AlGa2BP4 (Amm2, no. 38), [010] axis strained uniaxially by -1.5%
functional: LDA
elastic strain energy: 2.150 meV per atom
tension-positive uniaxial stress: -2.581 GPa

Al3InP4 (P-4m2, no. 115), pressure: 1 GPa
functional: r²SCAN
average volume per atom: 21.4 Å³ per atom

BaRhZn2 (R3m), on the lattice of BaRhCu2
functional: SOGGA11
electronic density of states near the Fermi level (within about 0.2 eV): 0.493 states/eV per atom
⟨vF⟩: 4.320 10⁵ m/s

Cs3NbSeTe3 (R3m)
functional: r²SCAN
formation energy per atom: -1.12 eV/atom

BiLiSr (P63/mmc, no. 194)
functional: MACE-MPA-0+D3(BJ) (machine-learned potential)
formation energy per atom: -0.87 eV/atom

SnMg2Ge2O8 (C2/m, no. 12)
functional: r²SCAN
remark: doubtful: the cell and its end members may not have kept one structure
ΔH_mix relative to Mg2Ge3O8 (C2/m) and Mg2Sn3O8 (C2/m): 22.20 meV per atom

AgAlSe2 (P3m1), +1.5% uniaxial strain along [1-100]
functional: DD-RSH-CAM
calculated VBM–CBM gap: 1.92 eV
measured: unstrained AgAlSe2 (chalcopyrite, I-42d): band gap = 2.55 eV

Ti2Se3 (R-3c)
functional: rSCAN
electronic density of states near the Fermi level (within about 0.2 eV): 0.628 states/eV per atom

IrRh3 (Pm-3m, no. 221)
functional: LDA+SOC
electronic density of states near the Fermi level (within about 0.2 eV): 1.248 states/eV per atom
⟨vF⟩: 4.857 10⁵ m/s

Ga2SSe2 (Cm, no. 8)
functional: r²SCAN
average electron effective mass: 0.20 m0

Sr2SiN2F2 (P-3m1, no. 164)
functional: r²SCAN
average volume per atom: 18.3 Å³ per atom

Ag5Pt (P-6m2, no. 187)
functional: SCAN
average volume per atom: 16.5 Å³ per atom

CuInS2 (P-4m2), on the lattice of CuInSe2
functional: HSE
calculated minimum direct band gap: 0.808 eV
measured: unstrained CuInS2 (chalcopyrite, I-42d): band gap = 1.53 eV

CoIrNb (P63/mmc, no. 194), pressure: 12 GPa
functional: PET-OMAD-S (machine-learned potential)
average volume per atom: 13.1 Å³ per atom

NbBaSbO6 (Cm, no. 8)
functional: GGA-PBEsol
remark: without LO-TO splitting
highest optical phonon frequency at Γ: 822 cm-1

Ga2AlAsSb2 (P3m1), +1.5% uniaxial strain along [0001]
functional: r²SCAN
lowest optical phonon frequency at Γ (imaginary shown as negative): 48.29 cm-1

AlInP2 (P3m1, no. 156), pressure: 1 GPa
functional: GFN1-xTB (tight binding)
remark: without LO-TO splitting
highest optical phonon frequency at Γ: 381 cm-1

Ru3CoY2P4 (C222, no. 21), +1% isotropic strain within the (001) plane
functional: r2SCAN+SOC
electronic density of states near the Fermi level (within about 0.2 eV): 0.475 states/eV per atom

CO2 (R-3c, no. 167)
functional: PET-OMAD-S+D3(BJ) (machine-learned potential)
average volume per atom: 14.8 Å³ per atom
measured: CO2 (Pa-3): volume = 14.82 Å³/atom (150 K, diffraction)

RbHI2 (I4/mcm)
functional: GGA-PBEsol
static relative permittivity: 8.0

Pd3Ca2Sb (R-3m, no. 166)
functional: r²SCAN
calculated VBM–CBM gap: 0.00 eV

ZnCdSSe (Pmm2, no. 25), +1.2% isotropic strain within the (001) plane
functional: PBEsol+D3(BJ)
calculated minimum direct band gap: 0.873 eV
measured: Cd0.5Zn0.5S0.5Se0.5 (wurtzite, P63mc): band gap = 2.43 eV (film, 300 K, optical transmission)

InLaO3 (P63/mmc, no. 194)
functional: LDA
calculated VBM–CBM gap: 2.17 eV

Zr2HfC2 (R-3m, no. 166)
functional: optB88-vdW
electronic density of states near the Fermi level (within about 0.2 eV): 0.423 states/eV per atom